Computed values

ZnIr2Se4 (Fd-3m, No. 227) by DFT (PBEsol) => electron effective mass 0.24 m₀
Au2AgIn (I-4m2, No. 119) by DFT (PBEsol) => bulk modulus B0 128 GPa
SnC2N2O2 (P-1, No. 2) by rVV10 => V/N 14.9 Å³/atom
Ti2AgPdGa2 (P-6m2, No. 187), at 12 GPa by DFT (PBEsol) => lattice parameter along the a axis 4.307 angstrom, lattice constant c 5.324 angstrom, mass per unit volume 8.727 g/cm3, mean distance to the closest neighbouring atom 2.524 angstrom, Ag-site bond length averaged over the 11 nearest neighbours 2.709 angstrom
RbCa2Cl5 (Immm), at 3 GPa by DFT (r2SCAN) => frequency of the lowest Γ-point optical mode (negative values denote imaginary frequencies) 67.50 cm⁻¹, average electronic part of the relative permittivity 2.888, long-wavelength index of refraction (isotropic average) 1.699
ScAlCO (P6_3mc, No. 186), -0.8% uniaxial strain along [1-100] by DD-RSH-CAM => calculated band gap Eg 2.38 eV
Hf2PTe2 (C2/m, No. 12) by r²SCAN+D3(BJ) => calculated band gap Eg 0.00 eV
W5Mo3 (P4/mmm) by DFT (r2SCAN) => intrinsic resistivity at 300 K 5.8 micro-ohm cm
Bi2Ge2O7 (C2/m, No. 12) by MACE-MPA-0 (machine-learned potential) => frequency of the lowest Γ-point optical mode (negative values denote imaginary frequencies) 56.65 cm⁻¹
RbInO2 (R-3m), on the lattice of KInO2 by DFT (PBEsol) => calculated smallest direct gap 2.587 eV
SnGe3Si6 (Imm2), +3% biaxial strain in the (100) plane, other dimensions held by DFT (r2SCAN) => energy relative to the unstrained structure 24.12 meV atom⁻¹, avg. in-plane stress (+ = tension) 5.448 GPa
magnesium ditantalate (MgTa2O6) (P4_2/mnm, No. 136), +1.5% biaxial strain in the (001) plane by DFT (r2SCAN) => calculated smallest direct gap 3.337 eV [measured: unstrained MgTa2O6 (P42/mnm): band gap 4.28 eV (absorption edge in optical transmission)]